Nb₄Pt in R-3m
functional: HSE06
calculated band gap Eg: 0.0 eV

TiW₅Si₄ in P4/mmm
functional: PBEsol+SOC
calculated band gap Eg: 0.0 eV

Ag₃CuCl₄ in I-42m, +2.4% biaxial strain in the (100) plane
functional: GFN1-xTB (tight binding)
calculated band gap Eg: 1.8 eV

Y2InCu3O6 in C2/m
functional: SOGGA
calculated band gap Eg: 1.8 eV

Al₃RhGa₂ in Immm
functional: r²SCAN
calculated band gap Eg: 0.0 eV

InGa₂AsSb₂ in P3m1
functional: v2-sregTM
calculated band gap Eg: 0.0 eV

MnCo₄Tl₂In in Pmmm
functional: r²SCAN
calculated band gap Eg: 0.0 eV

L21 NbRu₂Al
functional: optB86b-vdW
calculated band gap Eg: 0.0 eV

YCuOSe in P4/nmm
functional: revPBE0
calculated band gap Eg: 3.2 eV
expt.: optical gap 2.58 eV (polycrystal, bulk)

Y₄Au₃Li in P4/mmm, +2.4% biaxial strain in the (001) plane
functional: HSE06
calculated band gap Eg: 0.0 eV

PdAuZn in I4mm
functional: LAK
calculated band gap Eg: 0.0 eV

ordered Cd₀.₇₅Hg₀.₂₅S₀.₂₅Te₀.₇₅ in R3m
functional: HSEsol
calculated band gap Eg: 0.5 eV

Li₃Lu₂ScTe₆ in P-31m
functional: HSE06
calculated band gap Eg: 1.5 eV

Ge5SSe3Te in R3m
functional: v2-sregTM
calculated band gap Eg: 0.3 eV

Ag₃TiF₇ in Cm
functional: HSE06
calculated band gap Eg: 3.6 eV

Zn₇Se₄S₂Te in Cm, +3.6% shear strain between [001] and [010]
functional: HSE06
calculated band gap Eg: 1.9 eV

ordered Ta₀.₅Nb₀.₅OBr₂I in Cm
functional: HSEsol
calculated band gap Eg: 1.7 eV

SrTiN2 in R-3m, on the lattice of SrHfN2
functional: HSE06
calculated band gap Eg: 0.8 eV
expt.: unstrained SrTiN2 (P4/nmm): band gap 1.63 eV (polycrystal, optical absorption edge)

Sr₂SeS₂ in C2/m
functional: M06-2X
calculated band gap Eg: 4.3 eV

CaIr2Al3 in P4/mmm
functional: HISS
calculated band gap Eg: 0.0 eV

Ti2ZrNi4Sb4 in I-42m, +4.5% shear strain between [100] and [001]
functional: LDA
calculated band gap Eg: 0.7 eV

CaIn₂O₄ in Fd-3m
functional: DD-r2SCANH+SOC
calculated band gap Eg: 4.8 eV
expt.: CaIn2O4 (Pnma): band gap 3.2 eV (powder, approximate, RuO2-loaded photocatalyst)

ordered Mg₀.₅Zn₀.₅S₀.₅Se₀.₅ in Pmm2, -1% biaxial strain in the (001) plane
functional: HSE12
calculated band gap Eg: 3.5 eV

Sr₄NiPtCu₂P₄ in Imm2, -1% biaxial strain in the (001) plane
functional: HSE06
calculated band gap Eg: 0.0 eV

La₂Pb₂SO₃Cl₂ in Pm
functional: PBEsol
calculated band gap Eg: 2.7 eV

CaGa₂Se₄ in I422
functional: HSE06
calculated band gap Eg: 2.7 eV

Ti2AgAl8 in P4/mmm
functional: SCAN
calculated band gap Eg: 0.0 eV

Cs3K2AgSb2 in R-3m, -4.5% biaxial strain in the (0001) plane, other dimensions held
functional: HSE06
calculated band gap Eg: 1.9 eV

15R-SiC in R3m
functional: r²SCAN
calculated band gap Eg: 2.3 eV
expt.: band gap 3.02 eV (15R)

MnInAl₂ in I4/mmm
functional: HSE06
calculated band gap Eg: 0.0 eV

NbZrCN in R3m, on the lattice of VZrCN
functional: r²SCAN
calculated band gap Eg: 0.0 eV

InAl₄P₃N₂ in R3m
functional: HSE06
calculated band gap Eg: 0.0 eV